antiperovskite Mn3CuN was studied in r²SCAN, where its volume equals 12.2 Å³/atom.
Within r2SCAN+rVV10, Ru3Te5 (ruthenium telluride) in Cm is found to have a volume of 22.3 Å³/atom.
Zr5Os3C (zirconium osmium carbide) in P4/mmm was studied in r²SCAN, where its volume equals 17.3 Å³/atom.
Ba2PF in C2/c was studied in r²SCAN, where its volume equals 30.5 Å³/atom.
Within r²SCAN, NdZr3Ta2 in C2/m is found to have a volume of 23.3 Å³/atom.
Within r²SCAN, intermetallic CaMg5Bi3 in Amm2 is found to have a volume of 27.1 Å³/atom.
CaMgMo2N4 (calcium magnesium molybdenum nitride) in P63/mmc was studied in r²SCAN, where its volume equals 10.4 Å³/atom.
Within r2SCAN+rVV10, ZrAs2O5 in P-1 is found to have a volume of 13.2 Å³/atom.
Experiment gives NiS (R3m) a volume of 13.96 Å³/atom (diffraction). NiS (nickel sulfide) in Fm-3m was studied in r²SCAN, where its volume equals 14.0 Å³/atom.
Y2TiO5(O2) in P-1 was studied in r2SCAN+rVV10, where its volume equals 13.7 Å³/atom.
Within r2SCAN+rVV10, Hf(CO3)2 in P-3 is found to have a volume of 11.6 Å³/atom.
Within HSE06+D3, Ag2TaXeF11 in C2/c is found to have a volume of 16.4 Å³/atom.
intermetallic FeAl4 in Pmmn was studied in r²SCAN, where its volume equals 15.1 Å³/atom.
Within r²SCAN, LiInSe2 in R-3m is found to have a volume of 21.7 Å³/atom.
IrO(O2)F in Immm was studied in r2SCAN+rVV10, where its volume equals 12.3 Å³/atom.
intermetallic Ti2VGa in P4/mmm was studied in r²SCAN, where its volume equals 15.6 Å³/atom.
intermetallic FeNi2Bi in Pmna was studied in r2SCAN+rVV10, where its volume equals 17.4 Å³/atom.
Within r²SCAN, intermetallic Nb2In in I4/mmm is found to have a volume of 19.4 Å³/atom.
Within r²SCAN, ZrSnGe (zirconium tin germanide) in Cmcm is found to have a volume of 20.6 Å³/atom.
When ScCu (Pm-3m) is measured, the volume is 17.26 Å³/atom (diffraction). B2 ScCu was studied in r²SCAN, where its volume equals 16.9 Å³/atom.
Within r²SCAN, intermetallic HfMo2Mn in Fm-3m is found to have a volume of 16.1 Å³/atom.
MoSbS4 in P21/c was studied in r2SCAN+rVV10, where its volume equals 22.5 Å³/atom.
MoS3 in Cm was studied in r2SCAN+rVV10, where its volume equals 22.8 Å³/atom.
La2ZnNiS6 (lanthanum zinc nickel sulfide) in P21/c was studied in r2SCAN+rVV10, where its volume equals 20.4 Å³/atom.